[r2SCAN+rVV10] a shorted capacitor of wurtzite AlN (0001) between VN(001) electrodes, 8 cation planes thick, rock-salt VN strained to fit the film, abrupt single-domain model (remark: this method missed its lab check; the electrode is strained by up to 7.3%; an electrode reconstructed; sensitive to spin; includes any change in the interface's bonding): n-type SBH difference between polarization states (away from minus toward the electrode) = -0.11 eV, Δφ_Bn on switching P from pointing toward the electrode to pointing away from it, scaled to the thick-film limit = -0.11 eV, screening length λ_eff = -0.004 angstrom
[rev-vdW-DF2//r2SCAN+rVV10] H2O adsorbed on chlorinated α-Al2O3(0001), with 5.1 terminal Cl and 5.1 bridging OH per nm², coverage 0.73 per nm², intact (remark: not checked against measurements): adsorption energy (negative if bound) = -0.74 eV
[r2SCAN+rVV10] GeEt4 adsorbed on bare Cu(111), coverage 0.67 per nm², intact: E_def,surf = 0.00 eV, deformation energy of the adsorbate = 0.04 eV, interaction term of the adsorption energy, with adsorbate and surface in their deformed geometries = -0.89 eV, adsorption energy contribution from nonlocal vdW correlation = -0.60 eV
[RPBE] fluorine at the coincidence-lattice interface of iridium (111) with the nitrogen-terminated (111) face of TiN, 1.02 nm² of interface per solute atom, surface cell ratio 16:13, relative rotation 13.9°, residual TiN strain 0.8% / 0.8% (remark: not checked against measurements; an idealized interface, with no sites tried inside the TiN): E_seg at the most favorable segregation site, relative to a substitutional site in bulk Ir (negative if bound) = -3.41 eV
[r2SCAN+rVV10 + SOC] N at the Se site of monolayer SnSe in its puckered, phosphorene-type phase (free-standing) (remark: an unsure charge correction; such values missed their lab check): ε(-2/-1) − E_v = 1.52 eV, E_c − ε(-2/-1) = -0.22 eV, CTL (-1/-2) w.r.t. vacuum = -3.13 eV
[rev-vdW-DF2 on r2SCAN+rVV10 geometries] single In atom on free-standing monolayer 1H-MoS₂ with a single Mo vacancy (remark: not checked against measurements; a trap on the path costs more to leave; leaving the opening costs more): out-of-plane migration barrier through the layer from the landing site = 0.06 eV
[RPBE on r2SCAN geometries] ditantalum nitride (#162): enthalpy of formation = -0.78 eV per atom; vs measured: formation enthalpy -270.7 kJ/mol (298.15 K, combustion bomb calorimetry)
[r²SCAN] silicon carbide (#186), 4H, compression ∥ [0001], uniaxial stress condition (remark: past the first instability in r2SCAN): shortest Si–C bond length at peak stress among bonds present in the unstrained crystal = 1.76 angstrom, maximum Si–C bond length at peak stress (bonds as defined in the unstrained crystal) = 1.91 angstrom
[B2GP-PLYP-D3(BJ)//ωB97X-D3(BJ)] the gas-phase dissociative electron attachment e⁻ + MoCl2(NCMe)2 → MoCl(NCMe)2⁻ (rearranged) + Cl, NCMe: acetonitrile (remark: not checked against measurements): thermochemical onset at 0 K = 2.57 eV
[LAK] CaNi2Si2 (I4/mmm), r2SCAN structure: mean Fermi velocity v_F = 5.74 ×10⁵ m/s
[PBE0-D3(BJ)] gas-phase reaction ZrCp2Me2 + NH3 → ZrCp2Me(NH2) + CH4 (remark: not checked against measurements; the barrier from the reactants' complex may be much higher): Δ‡H (one step, 298 K, from separated reactants) = 61.9 kJ/mol, single-step activation entropy from isolated reactants at T = 298 K, p = 1 bar = -164 J/(mol K)
[HSE] near-interface interstitial H atom in the Al₂O₃-on-GaN(0001) stack, z = 0.6 Å into the a-Al₂O₃ from interface 1, GaN Ga face (0001) against amorphous Al₂O₃, coordination 1 O (q = +1) and 1 Al (q = -1) (remark: one site in one model; shallow levels aren't counted; its depth differs with its charge): lowest-energy charge state with the Fermi level at the GaN valence band edge = 1 e, thermodynamically stable charge state at E_F = E_CBM in GaN = -1 e
[ωB97X-D3(BJ)] gaseous Ni(O2CH), name: (formato)nickel: Hirshfeld charge on Ni = 0.34 e, Hirshfeld charge on the formato ligand = -0.34 e, Hirshfeld spin population on the Ni atom = 0.94, Hirshfeld spin population on the formato ligand = 0.06
[optB86b-vdW on r2SCAN geometries] tungsten carbide (#187), Mo dissolved, Δμ_i ≤ 0 and vacancy E_f ≥ 0 as the only bounds on the rich limits, no limits from other compounds (remark: not checked against measurements): Q_int (equilibrium, W-rich, from the most stable site) = 13.12 eV, Q_int (equilibrium, C-rich, from the most stable site) = 13.61 eV
[optB88-vdW//r2SCAN+rVV10] a-HfO₂ (6.7 OH/nm²), reaction O-H* + HfCp2Me2 → O-Hf(C5H5)Me2* + CpH (HfCp2Me2 = bis(cyclopentadienyl)dimethylhafnium) at a full inhibitor layer of acetic acid (bound by AcOH + OH* → C2H3O2* + H2O; 6.7 per nm²), less one molecule per cell,, 1.19 nm² surface unit cell (remark: not checked against measurements; a surface atom is drawn up, over an unknown barrier; from a constrained structure, not a true saddle; one patch of a glass that a learned potential made): E_TS relative to the separated reactants = 1.50 eV, energy barrier with respect to the adsorbed state = 2.42 eV, TS energy on the inhibited surface relative to that on the uninhibited surface, each at its best site = 1.59 eV
[CCSD(T)//ωB97X-D3(BJ)] gas-phase dissociative ionization e⁻ + SiMe(OH)3 → SiMe(OH)2⁺ + OH + 2 e⁻ (remark: not checked against measurements): thermochemical onset at 0 K = 12.19 eV
[LDA] Er-substituted wurtzite GaN (50% cation-site substitution), zero pressure, single Ga₂₄Er₂₄N₄₈ SQS realization, lowest switching path found with all atoms free to move independently, 48 f.u. (remark: not checked against measurements; the saddle is unconfirmed): activation barrier for ferroelectric switching = 48.2 meV per formula unit
[B2GP-PLYP-D3(BJ)//ωB97X-D3(BJ)] gas-phase dissociative ionization e⁻ + InMe2(NH3) → InMe(NH3)⁺ + CH3 + 2 e⁻ (remark: not checked against measurements): thermochemical onset at 0 K = 7.71 eV
[RPBE] cluster of 4 W atoms on W(110), unreacted adsorbed state (remark: the same calculation in r2SCAN+rVV10 missed its lab check): energy of the heaped or upright form less the flat-lying form = 2.25 eV
[HISS] Si vacancy near the interface of SiO₂ on the (0001) and (000-1) faces of 4H-SiC, 6.4 Å deep in 4H-SiC from interface 2, SiO₂ on the (0001̄) C face, 4-fold C-coordinated site (remark: one site in one model; the defect moves or rebonds away from this site; a broken-symmetry spin state; the same calculation in HSE06 missed its lab check): effective electron correlation energy, U_eff, of the defect in charge state +1 = 0.97 eV, effective electron correlation energy, U_eff, of the defect in charge state 0 = -0.37 eV, effective electron correlation energy, U_eff, of the defect in charge state -1 = 0.75 eV
[GGA-PBEsol] antipolar orthorhombic (Pbca) Hf0.5Zr0.5O2 with Y on 6.25% of the cation sites and compensating vacancies on 1.56% of the O sites, clamped to the polar phase's (111) plane at +2% biaxial strain, in its own lowest orientation, one quasi-random Hf15Zr15Y2O63 cell (remark: not checked against measurements): energy above the polar Pca2_1 film = -6.7 meV per formula unit
[r2SCAN + Boltzmann transport] (111) surface of L1_2 Al₃Zr with one N adatom per cell, surface cell area 116 Å² (remark: this method missed its lab check on pure metals; a wider cell would probably scatter more): 1 − p, with p the Fuchs specularity parameter (0 for specular reflection) = 0.587, slope of film resistivity versus inverse thickness per surface, thick-film limit = 10.31 μΩ cm nm, diffuse scattering cross section per defect = 11.0 Å², added resistivity × thickness versus the clean surface, scaled to one defect per nm² = 1.93 μΩ cm nm
[HISS] an O vacancy holding one H in amorphous In-Zn oxide (In:Zn = 1:3) (remark: a learned potential made the glass; not checked against measurements; only 10 of 21 sites gave a value; in r2SCAN it would probably ionise first at some sites): standard deviation of the minimum single-jump activation energy across sites (H hopping among metals, charge +1) = 0.67 eV
[ωB97M-V//ωB97X-D3(BJ)] gaseous AuMe2(PMe3), name: dimethyl(trimethylphosphine)gold: C-centred 2p character of the orbital holding the additional electron in the fragmented anion = 56 %, Au-centred 6s character of the orbital holding the additional electron in the fragmented anion = 19 %, Au-centred 5d character of the orbital holding the additional electron in the fragmented anion = 16 %, C-centred 2s character of the orbital holding the additional electron in the fragmented anion = 5 %, excess-electron orbital RMS radius, dissociated anion = 1.9 angstrom
[r²SCAN] diffusion of the Al self-interstitial along the metastable form of the coincidence interface of Al3Sc(111) with N-terminated wurtzite AlN(000-1), domain-matched at 4:13 surface unit cells, 13.9° twist, AlN carrying strains of 3.2% and 3.2% (remark: this method missed its lab check; an idealized interface; may depend on the cell's width; the clean interface may be only metastable): energy barrier to migration along [101̄] = 1.63 eV, energy barrier to migration along [1̄21̄] = 1.63 eV, lowest-direction migration energy relative to bulk = 1.55 eV, migration barrier in the easiest direction minus the bulk's, plus the segregation energy = -1.39 eV
[DD-r2SCAN] monoclinic IGZO (No. 10), technetium at the gallium position, cation-ordered cell, M = 2 μB at charge +2, M = 3 μB at charge +1 (remark: such values missed their lab check): Franck–Condon relaxation energy in charge state +2 after a vertical transition from charge state +1 = 1.41 eV, HR factor, q = +2, starting at the q = +1 geometry = 37, effective phonon energy at charge +2, +2/+1 configuration coordinate = 35 meV, Franck–Condon relaxation energy in charge state +1 after a vertical transition from charge state +2 = 1.48 eV, HR factor, q = +1, starting at the q = +2 geometry = 39, effective phonon energy at charge +1, +2/+1 configuration coordinate = 34 meV
[r2SCAN with a full core hole] amorphous Ga₂O₃, O atom (of a hydroxyl; neighbours Ga at 1.94 Å (which has 5 O), Ga at 1.97 Å (5 O); H at 0.968 Å; 0.97 Å from the defect) at interstitial H (charge +1; as a hydroxyl; nearest metals Ga at 2.4 Å, Ga at 2.5 Å, Ga at 3.0 Å, Ga at 3.3 Å and Ga at 3.4 Å), 1 eV broadening, energies calibrated against the measured ZnO peak (remark: such values missed their lab check; a learned potential made the glass): O K-edge absorption onset at a cross section of 0.25 Mb = 534.08 eV, normalized first moment of the O K-edge XAS spectrum over 528–548 eV = 539.54 eV, O K-edge NEXAFS peak energy (sole peak) = 535.7 eV
[GGA-PBEsol] Cl at the Σ11 (113)[1-10] symmetric tilt grain boundary in fcc Ir, one solute atom per 0.86 nm² (remark: the same calculation in r2SCAN missed its lab check): E_seg at the most favorable segregation site, relative to a substitutional site in bulk Ir (negative if bound) = -1.13 eV
[r²SCAN] an extra H atom in amorphous Ta36Si14N50, in one cell, at the most stable site, with nearby atoms Ta 1.85, Ta 1.86, N 2.39 Å away (remark: a learned potential made the glass): partial charge on hydrogen from Bader analysis = -0.46 e, partial atomic volume Ω_H (rough estimate) = 2.2 Å³, largest displacement magnitude among host atoms (on Ta) = 0.13 angstrom
[PBEsol on HSE06 geometries] disilicon dinitride oxide (#36), Sb(Si) defect, charge 0, spin 1/2, about C1 symmetry, nucleus: Sb with 1 O at 1.98 Å and 3 N at 1.99 to 2.02 Å, part of the defect and with the most spin: C_Q(¹²¹Sb) = 141 MHz, atomic spin population (Voronoi partitioning) = 0.351 electrons
[r2SCAN-D4//PBE0-D3(BJ)] the gas-phase reaction Si(vinyl)(NMe2)3 → SiH(NMe2)3 + C2H2 (remark: not checked against measurements): single-step barrier height in enthalpy at 298 K = 347.1 kJ/mol
[LC-ωPBE-D3(BJ)/SMD//B3LYP-D4] HF-assisted B–F bond hydrolysis in aqueous [B(OH)₃-F]⁻, extra explicit H2O: 3, etchant: 1 mol/L, mechanism: dissociative (remark: this method missed its lab check): maximum Gibbs energy rise from the reactants or any minimum to a later transition state at 25 °C = 41.4 kJ/mol, common logarithm of the transition-state theory (TST) rate per bond per second in 1 molar etchant at 25 °C = 5.5